Calculations on Ta2NbN4 [I4/mmm] with r²SCAN+rVV10 yield a volume per atom of 11.1 Å³ per atom.

When Ba2TiO4 (P21/c) is measured, the volume is 17.61 Å³/atom (diffraction). Calculations on Ba2TiO4 [#62] with r2SCAN yield a volume per atom of 20.2 Å³ per atom.

Calculations on Sc4S3 [#166] with r2SCAN yield a volume per atom of 19.0 Å³ per atom.

Calculations on CsTl3Sn4S6 [#146] with r²SCAN+rVV10 yield a volume per atom of 33.2 Å³ per atom.